DFT results

Compound & Symmetry & System & Functional & Remark & Volume [Å³/atom] & expt. \\
\hline
Ti6Al3C2N & Cm & +1.2% biaxial strain in the (010) plane & r2SCAN & - & 13.8 & - \\
triclinic Na$_2$LiInBr$_2$Cl$_4$ & P1, triclinic & - & r2SCAN+D3(BJ)-ATM & - & 25.7 & - \\
tetragonal HgAg$_2$I$_4$ & I-42m, tetragonal & - & r2SCAN & - & 38.5 & HgAg2I4 (I-4): volume = 36.01 Å³/atom (diffraction) \\
rhombohedral LaAuNiZn & R3m, rhombohedral & - & r2SCAN & - & 20.2 & - \\
cubic BaRaZrSnO$_6$ & F-43m, cubic & - & PBEsol & - & 14.5 & - \\
monoclinic CdPb$_3$Sn$_2$Te$_6$ & Pm, monoclinic & at 3 GPa & PET-OMat-S (machine-learned potential) & - & 31.4 & - \\
SrPtZn & P4/nmm & - & r2SCAN+rVV10 & - & 22.4 & - \\
L12 FePt$_3$ & - & - & HSE06 & not the ground state & 14.7 & volume = 14.42 Å³/atom (diffraction) \\
tetragonal Cd$_2$AsCl & I-42d, tetragonal & - & PBEsol & - & 28.7 & - \\
monoclinic Co$_2$P$_2$SeS & P2$_1$, monoclinic & - & PBEsol & - & 13.4 & - \\
beta-cristobalite AlPO$_4$ & F-43m, cubic & - & PBE0-1/3 & - & 17.2 & AlPO4 (P3121): volume = 12.86 Å³/atom (diffraction) \\
Ag$_{2}$GeS$_{2}$Te$_{2}$Zn & Fmm2 & - & PET-OMat-S (machine-learned potential) & - & 26.5 & - \\
rhombohedral CaHgSe$_2$ & R-3m, rhombohedral & - & PBEsol+D3(BJ) & - & 23.5 & - \\
monoclinic HfCl$_2$Br$_2$ & P2/c, monoclinic & - & HSE06+D3 & - & 31.9 & - \\
trigonal ZrPtS$_3$Te & P3m1, trigonal & - & r2SCAN+D3(BJ) & - & 22.9 & - \\
trigonal Y$_2$C & P-3m1, trigonal & - & r2SCAN+SOC & - & 23.3 & Y2C (R-3m): volume = 22.71 Å³/atom (diffraction) \\